Calculated properties

NaCl-type BaO, pressurized to 3 GPa / DFT-LDA / Voigt-Reuss-Hill Poisson ratio ν_VRH: 0.314 / longitudinal wave velocity of the polycrystalline aggregate: 4.923 km/s / v_t (polycrystal): 2.566 km/s / Θ_D (elastic): 316.6 K; vs lab value: BaO (Fm-3m) at ambient pressure: Poisson's ratio 0.297 (isotropic average of measured elastic constants); BaO (rock salt, Fm-3m) at ambient pressure: longitudinal speed of sound 4.489 km/s (280 K, adiabatic, Hill average of single-crystal constants, ultrasonic pulse), transverse speed of sound 2.436 km/s (single crystal, 298 K, Hill average from single-crystal constants, ultrasonic pulse), Debye temperature 291.6 K (298 K, from elastic constants, Hill average of single-crystal constants)
TiNiSi (F-43m) / DFT (PBE) / Voigt-Reuss-Hill Poisson ratio ν_VRH: 0.252 / longitudinal wave velocity of the polycrystalline aggregate: 7.399 km/s / v_t (polycrystal): 4.260 km/s / Θ_D (elastic): 578.1 K / hole eff. mass (directional harmonic avg.): 1.115 m0